Simulation summary

Q: What does PET-OMat-S (machine-learned potential) give for Ir₂PtNiSi₄ (Pm)?
A: The atomic volume is 14.2 Å³/atom.

Task: estimate the DFT (PBE) result for NaLi₃C₂O₆ (C2/m) (remark: doubtful).
Answer: atomic volume 11.5 Å³/atom

Task: estimate the EAM (force field) result for ordered W₀.₇₅Mo₀.₂₅ (P2₁/m).
Answer: atomic volume 15.9 Å³/atom

Task: estimate the DFT (PBE) result for K₄Sn₃Si₉P₁₂ (Pm).
Answer: atomic volume 25.1 Å³/atom

Q: What does EAM (force field) give for TiMo₄ (Fmmm)?
A: The atomic volume is 16.0 Å³/atom.

Q: What does MACE-MPA-0 (machine-learned potential) give for Pb2CGe (R3m)?
A: The atomic volume is 25.1 Å³/atom.

Q: What does DFT (r2SCAN) give for Pt₄Ni₂CuAgAl₈ (Imm2)?
A: The atomic volume is 13.8 Å³/atom.

Task: estimate the DFT (PBEsol) result for Mo3WSi8 (Immm).
Answer: atomic volume 13.3 Å³/atom

Task: estimate the MACE-MPA-0 (machine-learned potential) result for Co₂Al₅ (C2/m).
Answer: atomic volume 13.2 Å³/atom
Experimentally, Co2Al5 (P63/mmc) has a volume of 13.67 Å³/atom (diffraction).

Q: What does DFT (PBEsol) give for InVO₃ (Pnma)?
A: The atomic volume is 10.7 Å³/atom.

Q: What does DFT (PBE) give for cubic perovskite CsPbF₃?
A: The atomic volume is 23.5 Å³/atom.
In the lab, it shows a volume of 22.12 Å³/atom (diffraction).

Q: What does DFT (PBE) give for W₂MoO₉ (Cmmm)?
A: The atomic volume is 15.4 Å³/atom.

Q: What does PET-OMAD-S (machine-learned potential) give for rock-salt ScSe (Fm-3m)?
A: The atomic volume is 19.6 Å³/atom.
In experiments on ScSe (Fm-3m), the volume is 20.09 Å³/atom (diffraction).

Task: estimate the PBE+D3(BJ) result for Zn2SnGeN4 (Pc).
Answer: atomic volume 12.7 Å³/atom

Q: What does DFT (PBEsol) give for PbZrSn₂O₈ (Cmm2)?
A: The atomic volume is 12.8 Å³/atom.

Task: estimate the optB88-vdW result for ordered PtGe₀.₅Si₀.₅ (P2₁/m).
Answer: atomic volume 16.6 Å³/atom